When orthorhombic NbMo$_{2}$WSe$_{8}$ (space group Pmm2, No. 25) (+1.5% biaxial strain parallel to (010), zero out-of-plane strain) is calculated with r²SCAN+D3(BJ), the density of states within about 0.4 eV of the Fermi level is 0.306 states/eV per atom, the energy relative to the unstrained cell is 6.486 meV/atom and the mean in-plane stress, positive in tension is 3.168 GPa.

Experiment gives HfO2 (phase not stated) a band gap of 5.78 eV. We ran GW (G0W0@PBE) on cubic hafnium dioxide and found that its calculated band gap is 5.32 eV.

When SrCa3Hg2Sn2 (space group P-4m2) (+3% uniaxial strain along [001]) is calculated with DFT (PBE) (remark: doubtful: the gap is so narrow that the bands may be crossed or inverted), the calculated smallest direct gap is 0.177 eV.

When tetragonal BaSr$_{2}$Ta$_{3}$O$_{9}$ (space group P4/mmm, No. 123) is calculated with DFT (PBE) (remark: doubtful), the density of states within about 0.4 eV of the Fermi level is 0.235 states/eV per atom.

When unstrained TiO2 (anatase, I41/amd) is measured, the static permittivity is 31. We ran DFT (PBEsol) on anatase titania ((001) in-plane biaxial strain of -1.5%) and found that its static dielectric constant is 38.6.

When tetragonal SnZnO$_{2}$ (space group P4mm, No. 99) is calculated with r²SCAN+rVV10, the formation energy is -1.28 eV/atom.

We ran DFT-LDA on orthorhombic titanium monosilicide (space group Cmmm, No. 65) (at p = 5 GPa) (remark: without LO-TO splitting) and found that its highest zone-center phonon frequency is 389 cm-1.

When β-Ge3N4 (space group P63/m) (+1.2% biaxial strain in the (0001) plane) is calculated with SevenNet-0 (machine-learned potential), the energy relative to the unstrained cell is 3.807 meV/atom and the mean in-plane stress, positive in tension is 3.949 GPa.

We ran DFT (PBE) on monoclinic Ru$_{5}$Rh (space group C2/m, No. 12) and found that its density of states within about 0.2 eV of the Fermi level is 1.063 states/eV per atom.

We ran LDA (VWN) on hexagonal FeNbS$_{4}$ (space group P$\bar{6}$m2, No. 187) (without spin polarization) and found that its calculated band gap is 0.00 eV.

Measurements on unstrained HfSiS (tetragonal PbFCl type, P4/nmm) find a = 3.52, c = 8 Å. We ran DFT (PBEsol) on tetragonal HfSiS (space group P4/nmm, No. 129) ((001) in-plane biaxial strain of -1%) and found that its lattice constant a is 3.468 Å, its lattice constant c is 7.968 Å, its density is 8.270 g/cm³, its mean distance to the nearest neighbour is 2.558 Å, its shortest distance from Hf to its first shell of neighbours is 2.611 Å and its strain normal to the (001) plane is 0.732 %.

We ran PET-OMAD-S (machine-learned potential) on orthorhombic ordered Si$_{0.5}$Ge$_{0.5}$O$_{2}$ (space group Cmmm, No. 65) (-1.5% uniaxial strain parallel to [001]) and found that its energy relative to the unstrained cell is 3.012 meV/atom and its uniaxial stress, positive in tension is -7.580 GPa.

When cubic CaIr$_{2}$ (space group Fd$\bar{3}$m, No. 227) (keeping the SrIr$_{2}$ lattice) is calculated with DFT (PBEsol), the lowest optical phonon at the zone centre (negative if imaginary) is 17.25 cm⁻¹.

When trigonal InGaAlP$_{3}$ (space group P3m1, No. 156) ((10$\bar{1}$0) in-plane biaxial strain of +1%) is calculated with DFT (PBEsol), the lattice constant c is 19.61 Å, the density is 3.797 g/cm³, the mean distance to the nearest neighbour is 2.396 Å, the shortest distance from In to its first shell of neighbours is 2.489 Å, the longest distance from In to its first shell of neighbours is 2.561 Å and the strain normal to the (10-10) plane is -0.683 %.

When fluorite-type PtAl2 (space group Fm-3m) is calculated with MS2, the density of states within about 0.2 eV of the Fermi level is 0.385 states/eV per atom and the mean Fermi velocity is 10.14 10⁵ m/s.

When monoclinic ordered SnSe$_{1.25}$S$_{0.75}$ (space group Cm, No. 8) is calculated with DFT-LDA (remark: doubtful: it includes the strain energy of another functional's geometry), the formation energy is -0.41 eV/atom.